Calculations on RuCo2NiSi8 in C2/m with r²SCAN yield a volume per atom of 13 Å^3/atom.
With r²SCAN, we obtain for Al₂TaCo₃ in Cm (remark: doubtful: it includes the strain energy of another functional's geometry) a formation energy per atom of -0.1 eV atom⁻¹.
As measured, VFe2Si (Fm-3m) has a = 5.675 Å (L2_1). With GGA-PBEsol, we obtain for Heusler VFe₂Si a mass per unit volume of 7.369 g/cc, a mean nearest-neighbour (NN) spacing of 2.408 Å, a unit-cell edge length a of 5.560 Å and an average distance from the V site to its 8 nearest neighbors of 2.408 Å.
Calculations on Li8SnO6 in R-3 with SevenNet-l3i5 (machine-learned potential) yield a formation energy per atom of -1.9 eV atom⁻¹.
With GGA-PBEsol, we obtain for PtNi3GeSi3 in Pm (-1.2% uniaxial strain along [010]) a distance from platinum to the furthest atom in its first coordination sphere of 2.814 Å and an average transverse strain of 0.495 %.
With r²SCAN, we obtain for a sheet of TiSTe (remark: doubtful) a DOS near E_F (about ±0.2 eV) of 0.279 states/eV per atom.
As measured, MgTiO3 (R-3) has a volume of 10.26 Å³/atom (diffraction). With GGA-PBE, we obtain for MgTiO3 in R3m a volume per atom of 12 Å^3/atom.
Calculations on CdZnS₂ in Cm (+1.8% [100]/[010] shear strain) with GGA-PBEsol yield a directionally averaged hole effective mass (harmonic mean) of 0.383 m₀, a strain energy per atom of 0.468 meV/atom and a τ of 0.375 GPa.
Calculations on LiAgCo₂O₄ in C2/m with GGA-PBEsol yield a unit-cell edge length a of 10.73 Å, a lattice parameter b of 2.855 Å, a unit cell dimension c of 4.970 Å, a mass per unit volume of 6.592 g/cc, a mean nearest-neighbour (NN) spacing of 1.995 Å and a cell angle beta (conventional cell) of 100.9 °.
With PBE+D3, we obtain for romarchite (SnO) ((001) plane strained biaxially by +1.2%) a lowest zone-centre optic mode frequency (negative when imaginary) of 103.9 cm⁻¹.
As measured, unstrained WRh3 (P63/mmc) has a = 5.453, c = 4.35 Å (diffraction). With GGA-PBE, we obtain for WRh₃ in P6₃/mmc ((0001) plane strained biaxially by -1%) a unit-cell edge length a of 5.450 Å, a unit cell dimension c of 4.406 Å, a mass per unit volume of 14.44 g/cc, a mean nearest-neighbour (NN) spacing of 2.707 Å, a shortest W–neighbor distance in the first coordination shell of 2.707 Å and a distance from tungsten to the furthest atom in its first coordination sphere of 2.725 Å.
Calculations on Ba2TiRuO6 in P4/mmm (-1.5% biaxial strain in the (001) plane, other dimensions held) with WC (remark: doubtful) yield a maximum atom-resolved spin moment of 0.001 Bohr magnetons.
Calculations on Pb2RuTaO6 in Pmm2 with GGA-PBE yield a magnetization M of 0.1 μB per atom.
Measurements on unstrained SiC (4H, P63mc) find a band gap of 3.23 eV (300 K). Calculations on 14H-SiC in P3m1 (+0.8% uniaxial strain along [1-100]) with GFN1-xTB (tight binding) yield a calculated band gap of 2.1 eV.
With PW91, we obtain for InAlO₃ in R3̄c a CBM effective mass of 0.27 m₀.
With GGA-PBEsol, we obtain for MgZnO₂ in R3̄m ((0001) plane strained biaxially by +2.4%) a volume per atom of 10 Å^3/atom.
With GGA-PBE, we obtain for Pb₂SeTe in Pm a formation energy per atom of -0.5 eV atom⁻¹.
In experiments on K0.5Bi0.5TiO3 (alloy, P4mm), the optical gap is 3.01 eV (ceramic, direct-gap Tauc plot, UV-visible Tauc plot). Calculations on KBiTi₂O₆ in I4̄2m with HSE yield a calculated minimum direct band gap of 3.563 eV.
With GGA-PBE, we obtain for Ru₂PdNiSi₂ in P6̄m2 a DOS near E_F (about ±0.2 eV) of 0.711 states/eV per atom.
With GGA-PBE, we obtain for Na₄CaTe₂Cl₂ in I4/mmm a directionally averaged hole effective mass (harmonic mean) of 0.625 m₀.
With r²SCAN, we obtain for TiWO₅ in Pmn2₁ (pressure: 10 GPa) a volume per atom of 12 Å^3/atom.
With GGA-PBE, we obtain for HfTiSi₂ in Pmc2₁ ((001) plane strained biaxially by +1%) a distance from titanium to the furthest atom in its first coordination sphere of 2.809 Å and an ε_⊥ (normal to the (001) plane) of -0.849 %.
Calculations on Ga₄P₃Sb in Amm2 (constrained to the Ga₄P₃As lattice) with MACE-MPA-0 (machine-learned potential) yield a lowest zone-centre optic mode frequency (negative when imaginary) of 51.78 cm⁻¹.
Calculations on Ga₅P₂As₂Sb in R3m with MACE-MPA-0+D3(BJ) (machine-learned potential) yield a volume per atom of 23 Å^3/atom.
Calculations on In₃PAs₂ in P3m1 with PET-MAD-S 1.6+D3(BJ) (machine-learned potential) yield a volume per atom of 27 Å^3/atom.
With rev-vdW-DF2, we obtain for Pb2ZrTiO6 in Pmm2 (-0.75% biaxial strain in the (001) plane) (remark: doubtful) a directionally averaged hole effective mass (harmonic mean) of 0.520 m₀.
Calculations on Zr₃TiS₄Se₄ in P3m1 with r²SCAN0 (remark: doubtful: the step to a band edge, which was taken from another method's bands, may not hold here) yield a calculated band gap of 1.7 eV.
Measurements on ZrVP (Pnma) find a = 6.602, b = 3.538, c = 7.908 Å (diffraction, on the paper's own axes). With r²SCAN, we obtain for ZrVP in Pnma ((100) plane strained biaxially by -1%) a unit-cell edge length a of 6.658 Å, a lattice parameter b of 3.480 Å, a unit cell dimension c of 7.817 Å, a mass per unit volume of 6.349 g/cc, a mean nearest-neighbour (NN) spacing of 2.504 Å and a shortest V–neighbor distance in the first coordination shell of 2.424 Å.
Calculations on PI₃ in P6₃ with PET-OMat-S+D3(BJ) (machine-learned potential) (remark: without LO-TO splitting) yield a highest optical phonon frequency at Γ of 294 cm⁻¹.
With GGA-PBEsol, we obtain for EuGe2-type CaSi₂ in P3̄m1 ((112̄0) plane strained biaxially by -1.5%) an ε_⊥ (normal to the (112̄0) plane) of 0.987 %.
Measurements on Ag (P63/mmc) find a volume of 17.81 Å³/atom (diffraction). Calculations on 2H-Ag with GGA-PBE yield a volume per atom of 18 Å^3/atom.
With MACE-MPA-0 (machine-learned potential), we obtain for RuCo₃Si₄ in R3 ((101̄0) plane strained biaxially by +3%) a strain energy per atom of 25.11 meV/atom and an average in-plane stress (tensile positive) of 11.02 GPa.